In experiments on undoped Sr2SnO4 (Cmce), the optical gap is 4.6 eV (roughly, at an unstated temperature, by optical absorption). LAK gives lead substituting for strontium in tetragonal strontium orthostannate (Sr₂SnO₄) (P4₂/ncm) (on 1 of 8 sublattice sites) a calculated widest gap near the Fermi level of 3.362 eV and a calculated gap between filled and empty levels of 3.362 eV.